Simulation summary

BEEF-vdW predicts that MgAl2B6 (R-3m) has an average volume per atom of 8.7 Å3/atom.
r2SCAN meta-GGA gives InGaAl2Sb4 (P-4m2, no. 115) an average volume per atom of 30.7 Å3/atom.
HSE06 hybrid DFT predicts that BaCaBiSbO<sub>6</sub> (R3) has an average volume per atom of 14.9 Å3/atom.
rVV10 gives CrSi<sub>2</sub> (P4/mmm) (remark: not the ground state) an average volume per atom of 13.9 Å3/atom. Experiment gives CrSi2 (P6422) a volume of 12.02 Å³/atom (diffraction).
r²SCAN+rVV10 predicts that TaNi<sub>6</sub>In (P4/mmm) has an average volume per atom of 12.1 Å3/atom.
EAM (force field) predicts that AuAg3 (P-6m2) has an average volume per atom of 17.0 Å3/atom.
WC gives Zr<sub>4</sub>RhCu (Cmmm) an average volume per atom of 18.8 Å3/atom.
HISS+SOC predicts that AgIn<sub>3</sub>Sb<sub>2</sub>Te<sub>2</sub> (P-4m2) ((001) plane strained biaxially by +3%) has an average volume per atom of 34.9 Å3/atom.